DFT results

monoclinic K2CuPd2O4 (Cm, #8); r2SCAN; maximum on-site magnetic moment 0.56 Bohr magnetons; magnetisation μ0M 0.00 T; energy gain of the FM state over the most stable alternative spin configuration -3 meV per magnetic atom
orthorhombic KU2Se6 (Immm, #71); r2SCAN+rVV10; volumetric mass density 6.73 g/cc; E_hull (compound itself excluded from the hull) -22 meV atom⁻¹; E_coh per atom 4.60 eV/atom; DOS at the Fermi level 0.12 per eV per atom
rhombohedral ordered MoTe1.5Se0.5 (R3m, #160), compare: mixture; RPBE; V0 (RPBE) 33.95 Å³/atom; E_form (GGA-RPBE) -0.348 eV/atom
zinc blende CuCl (F-43m, #216); r2SCAN+rVV10; atomic volume 18.9 Å³/atom; vs experimental value: volume = 19.90 Å³/atom (diffraction)
cubic Ba2NiRhO6 (Fm-3m, #225); HSE06; maximum on-site magnetic moment 1.75 Bohr magnetons; magnetisation μ0M 0.46 T
rutile MnF2; PBE; magnetic moment per atom 0.00 μB per atom
L21 TmCu2In; r2SCAN; atomic volume 17.3 Å³/atom; vs experimental value: volume = 17.25 Å³/atom (diffraction)
Sr2GeP4 (Fdd2); r2SCAN; magnetic moment per atom 0.00 μB per atom
tetragonal MnCuH2 (P4/mmm, #123); r2SCAN; calculated band gap 0.00 eV
monoclinic LiLuSe2 (P2/m, #10); HSE06; calculated direct band gap 2.13 eV; volumetric mass density 6.35 g/cc; E_hull (compound itself excluded from the hull) 23 meV atom⁻¹
monoclinic K2BaI4 (Cc, #9); HSE06; calculated band gap 4.88 eV
orthorhombic HBO2 (Pna21, #33); HSE06; calculated band gap 8.94 eV
K4Te2(CO3) (P-3m1); HSE06; calculated direct band gap 1.96 eV
PbIr2Se3 (P21); r2SCAN+rVV10; shear modulus G 73 GPa; Young's modulus E 186 GPa
orthorhombic RaBaGe (Pnma, #62); HSE06; formation energy -0.46 eV/atom
tetragonal LaTa8N (I4/mmm, #139); r2SCAN; compression modulus 180 GPa
monoclinic NaN3 (C2/m, #12); r2SCAN; magnetic moment per atom 0.00 μB per atom
cubic LiNi3O4 (I4132, #214); r2SCAN+U (remark: the magnetic order is undecided); maximum on-site magnetic moment 1.67 Bohr magnetons; magnetisation μ0M 0.17 T; abs((N_↑ − N_↓)/(N_↑ + N_↓)) at EF 100 %; energy gain of the FM state over the most stable alternative spin configuration -14 meV per magnetic atom
tetragonal La2HfN3Cl (P4/nmm, #129); PBE; atomic volume 17.9 Å³/atom
tetragonal CeCo4B4 (P42/nmc, #137); r2SCAN; volumetric mass density 7.84 g/cc; E_hull (compound itself excluded from the hull) 6 meV atom⁻¹; E_coh per atom 5.69 eV/atom; DOS at the Fermi level 0.24 per eV per atom
Sr2CoRuO6 (I4/m), element: Co; PBEsol+U+V; mean linear-response U 7.27 eV; mean extended Hubbard parameter V for metal–ligand pairs (linear response) 1.43 eV; PBEsol+U+V d-orbital weight at the VBM 13 %
cubic TmNiSb (F-43m, #216); PBE; volumetric mass density 9.30 g/cc; E_hull (compound itself excluded from the hull) -127 meV atom⁻¹
Ba4Sb2IBr (R-3m); r2SCAN with spin-orbit coupling; spin splitting at the top of the valence band with the r2SCAN meta-GGA 0.000 meV; r2SCAN-calculated Rashba SOC parameter α of the VB edge 0.00 eV Å; r²SCAN spin-splitting energy ΔE at the CBM 0.000 meV; r2SCAN Rashba coefficient αR at the CBM 0.00 eV Å; ΔE_valley (VBM, r2SCAN) 0.000 meV
rhombohedral ordered Ge0.5Si0.5O2 (R3, #146), compare: mixture; PBEsol; V0 (PBEsol) 19.18 Å³/atom; PBEsol formation energy -2.236 eV/atom
tetragonal CsCo2As2 (I4/mmm, #139), compare: mixture; PBEsol against the same mixture; PBEsol decomposition energy ΔE_decomp (compound minus competing-phase mixture) -148 meV atom⁻¹
tetragonal Li2BaOs2O7 (I4/mmm, #139); r2SCAN; volumetric mass density 7.85 g/cc; E_hull (compound itself excluded from the hull) 51 meV atom⁻¹; E_coh per atom 5.23 eV/atom
triclinic Cs2RbMnCl6 (P-1, #2); r2SCAN+rVV10 (remark: the magnetic order is undecided); maximum on-site magnetic moment 3.63 Bohr magnetons; magnetisation μ0M 0.15 T; energy gain of the FM state over the most stable alternative spin configuration 0.0 meV per magnetic atom
Bi2MnTe3I2 (R-3m); r2SCAN+rVV10; atomic volume 35.1 Å³/atom
tetragonal Zn2GeS4 (I-42m, #121); r2SCAN; magnetic moment per atom 0.00 μB per atom
tetragonal TaV4Mn5 (I4/mmm, #139); r2SCAN; maximum on-site magnetic moment 2.79 Bohr magnetons; magnetisation μ0M 0.16 T; abs((N_↑ − N_↓)/(N_↑ + N_↓)) at EF 19 %
monoclinic CuAuI2 (C2/m, #12); r2SCAN+rVV10; magnetic moment per atom 0.00 μB per atom
VO (Pmmn); HSE06; formation energy -2.48 eV/atom; vs experimental value: VO (face-centred cubic, Fm-3m): formation enthalpy = -431.8 kJ/mol (298 K)